Computed values

PBE0 run on cubic sodium chlorate finished: ΔH_f = -0.6 eV atom⁻¹ [experiment: formation enthalpy = -365.8 kJ/mol (298 K)]
RPBE run on chromic fluoride [R-3c] finished: lattice constant a = 5.252 angstrom, c = 13.437 angstrom [experiment: a = 4.98, c = 13.22 Å (trigonal)]
PBE0 run on marcasite-type ruthenium diphosphide finished: calculated band gap = 1.7 eV [experiment: optical gap = 0.8 eV (300 K, direct)]
vdW-DF-cx run on pyrite FeS2 [Pa-3] finished: calculated lowest direct bandgap = 0.36 eV
r²SCAN+D4 run on γ-CuI [F-43m] finished: bulk modulus = 46 GPa [experiment: bulk modulus = 35.5 GPa]
HISS run on Cs2SnP2Se6 [P2_1/c], geometry: r2SCAN-rVV10 finished: calculated lowest direct bandgap = 3.04 eV [experiment: band gap = 2.06 eV (monoclinic)]
DFT-PBEsol run on B2 TiFe finished: V/N = 12 Å³ per atom [experiment: volume = 13.18 Å³/atom (diffraction)]
BEEF-vdW run on LaNiO2 [P4/mmm] finished: shear modulus (isotropic average) = 58.9 GPa, aggregate Young's modulus = 155 GPa, ν_iso = 0.314, single-crystal elastic constant C11 = 269 GPa, single-crystal elastic constant C12 = 123 GPa, single-crystal elastic constant C13 = 61.7 GPa
r²SCAN+D3 run on Ba3Zr2S7 [P4_2/mnm] finished: ΔH_f = -2.2 eV atom⁻¹
rVV10 run on zircon-type ScPO4 [I41/amd] finished: ΔH_f = -3.0 eV atom⁻¹
revPBE run on bowieite (dirhodium trisulfide) finished: V/N = 16 Å³ per atom [experiment: volume = 15.54 Å³/atom (diffraction)]
r²SCAN, corrected for spin-orbit coupling run on Gd4GaSbS9 [Aea2] finished: ΔH_f = -1.8 eV atom⁻¹